When Sr2SiMnO6 (P-3m1) is calculated with PBEsol (remark: not the ground state), the net spin moment is 0.3 μB/atom.
When ZnWO4 (zinc tungstate) (P2/c) is calculated with HSE06@PBE, the calculated Eg^dir is 4.700 eV.
We ran r2SCAN on PbSrHf2O6 (P4mm) and found that its atomic volume is 14 Å³/atom.
We ran PBEsol on BaSrHf2O6 (P4/mmm) and found that its atomic volume is 14 Å³/atom.
We ran AM05 on BaNi2GeSn (I4mm) (under uniaxial strain of +3% in the [110] direction) and found that its DOS within ~0.2 eV of EF is 0.667 states/eV per atom.
When In5N2As3 (C2) (ε_biax = -0.5% in the (001) plane) is calculated with PET-MAD-S 1.6 (machine-learned potential), the atomic volume is 22 Å³/atom.
We ran WC on Sc2InYN4 (P2/m) and found that its calculated Eg^dir is 0.753 eV.
We ran LDA on Ni3Sn4 (C2/m) and found that its atomic volume is 17 Å³/atom. In experiments on it, the volume is 17.86 Å³/atom (diffraction).
When SnSi2 (Imma) is calculated with PBEsol, the DOS within ~0.2 eV of EF is 0.135 states/eV per atom, the Hill-averaged shear modulus GH is 35.28 GPa and the Hill-averaged Young's modulus is 90.72 GPa.
When CsCl-type lithium chloride is calculated with vdW-DF, the formation energy is -1.8 eV/atom. Experiment gives LiCl (Fm-3m) a formation enthalpy of -408.3 kJ/mol, or -2.116 eV per atom (at 298 K).
When a nanosheet of GeSe (germanium selenide) (ε_biax = -1.5% in plane) is calculated with LDA, the lowest q = 0 optical phonon frequency ν_opt (minus sign if imaginary) is 69.63 cm^-1.
When Bi2SbSe3 (P3m1) is calculated with LDA, the formation energy is -0.2 eV/atom.
We ran PBEsol on YGaAlN3 (C2/m) (using the YScAlN3 cell parameters) and found that its hole conductivity effective mass (directional harmonic mean) is 0.718 mₑ.
When coesite (silica) (C2/c) (ε_biax = -1.5% in the (001) plane) is calculated with Vashishta (force field), the atomic volume is 12 Å³/atom. Experimentally, unstrained SiO2 (C2/c) has a volume of 11.39 Å³/atom (diffraction).
When HfZrWMo3 (R3m) (ε_biax = +3% in the (0001) plane) is calculated with PBEsol, the DOS within ~0.2 eV of EF is 0.525 states/eV per atom, the strain energy is 28.32 meV atom⁻¹ and the average in-plane stress (tensile positive) is 8.267 GPa.
When Ta2AsP (P-6m2) (+1% uniaxial strain along [11-20]) is calculated with PBEsol, the DOS within ~0.2 eV of EF is 0.162 states/eV per atom, the strain energy is 1.071 meV atom⁻¹ and the uniaxial stress (tension positive) is 2.085 GPa.